crystal; space group; case; method; remark; result; observed
Au1 Sc1 Zn2; Fm-3m; -; DFT-PBEsol; -; enthalpy of formation -0.49 eV atom⁻¹; -
Ge4 Si1 Sn3; P-43m; +1.2% (001) biaxial strain; LAK; -; calculated VBM–CBM gap 0.26 eV; -
Rb2KAlF6; Fm-3m; -; DFT-PBEsol; -; "volumetric mass density 3.564 g/cm3; mean nearest-neighbour distance 2.148 Å; a-axis lattice constant 8.681 Å; mean distance between the potassium site and the 6 closest atoms 2.513 Å"; density 3.554 g/cm³ (elpasolite, single crystal, 293 K, X-ray density, single-crystal X-ray diffraction), a = 8.689 Å (elpasolite, single crystal, 293 K, single-crystal X-ray diffraction)
K2 Ni1 O2; I4/mmm; -; DFT-r2SCAN; -; lowest ω_opt(Γ) (< 0 if imaginary) 87.82 cm-1; -
Br2 Mn1; C2/m; -0.8% (001) biaxial strain; MS2; doubtful; electron effective mass m* 1.77 m₀; -
Bi1 Pb2 S6 Sc1; Fm-3m; with the lattice vectors of ScPb2TaS6; DFT-PBEsol; -; density of electronic states g(E) within roughly 0.2 eV on either side of the Fermi level 0.450 states/eV per atom; -
Co2 Fe3 Ni1; Cmmm; -; MACE-MPA-0 (machine-learned potential); -; average volume per atom 11.7 A^3/atom; -
Cd2 S1 Se1; R3m; -; MACE-MPA-0 (machine-learned potential); -; lowest ω_opt(Γ) (< 0 if imaginary) 35.73 cm-1; -
Ni4 Pd1 Pt1; R-3m; -; DFT-PBE; -; enthalpy of formation 0.31 eV atom⁻¹; -
Co1 Fe1 Ni2; Pmmm; -3% equibiaxial strain in (001), other strain components zero; SevenNet-l3i5 (machine-learned potential); -; "strain energy Es 30.71 meV/atom; mean biaxial stress (tension positive) -16.73 GPa"; -
Mg5 S6 Zn1; R3; -; DFT-PBE; -; enthalpy of formation -1.33 eV atom⁻¹; -
MoB2; P63/mmc; +0.75% uniaxial strain along [1-100]; PET-MAD-S 1.6 (machine-learned potential); -; "strain energy Es 0.759 meV/atom; tension-positive uniaxial stress 3.466 GPa"; -
CuCa2GaSe4; I-42m; -; PET-OMat-S (machine-learned potential); without LO-TO splitting; ω_max(Γ) 230 cm-1; -
Mg3 O4 Zn1; Pm-3m; -; DFT-PBE; -; "G_VRH 103.4 GPa; Young's modulus (Voigt–Reuss–Hill average) 254.1 GPa; total-energy difference E − E_Cmmm -0.89 meV/atom"; -
C1 O1 V2; R-3m; -; DFT (LDA); -; "density of electronic states g(E) within roughly 0.2 eV on either side of the Fermi level 0.518 states/eV per atom; avg. Fermi velocity vF 4.130 10⁵ m/s"; -
chalcopyrite AgAlSe2; I-42d; -3% (110) biaxial strain; DFT-PBE; without LO-TO splitting; ω_max(Γ) 359 cm-1; -
As1 Be2 I1; P3m1; -; DFT-HSE06; -; calculated direct band gap 2.871 eV; -
Cr1 Si1; P6_3/mmc; FM ordering; DFT-PBEsol; doubtful: it includes the strain energy of another functional's geometry; enthalpy of formation 0.51 eV atom⁻¹; Cr1 Si1 (P213): formation enthalpy -15 kcal/mol (298 K)
AlB2-type HfB2; P6/mmm; +1.6% uniaxial strain along [0001], other dimensions held; DFT (LDA); -; "density of electronic states g(E) within roughly 0.2 eV on either side of the Fermi level 0.098 states/eV per atom; strain energy Es 3.070 meV/atom; tension-positive uniaxial stress 7.578 GPa"; -
Mg3 Pb3 S8 Zn2; C2/m; -; HSE06@PBE; -; calculated direct band gap 2.046 eV; -
LiOH; P4/nmm; +1.5% uniaxial strain along [100], other dimensions held; DFT (LDA); -; "one-third of the trace of the high-frequency dielectric tensor 2.415; n∞ (orientational average) 1.554"; unstrained LiOH (P4/nmm): refractive index 1.464 (at 589 nm)
Ge1 Si6 Sn1; P-42m; at p = 1.5 GPa; DFT-PBE; -; "a-axis lattice constant 5.610 Å; unit-cell edge length c 5.616 Å; volumetric mass density 3.381 g/cm3; mean nearest-neighbour distance 2.407 Å; min. Sn–1NN distance 2.538 Å; first-shell Sn bond distance (max.) 2.538 Å"; -
Ir3 Pb2 Se2; R-3m; -; PW91; doubtful: it includes the strain energy of another functional's geometry; enthalpy of formation -0.02 eV atom⁻¹; -
InGaS2; P-6m2; -; r2SCAN+rVV10; -; mh* (harmonic average over directions) 0.462 m₀; -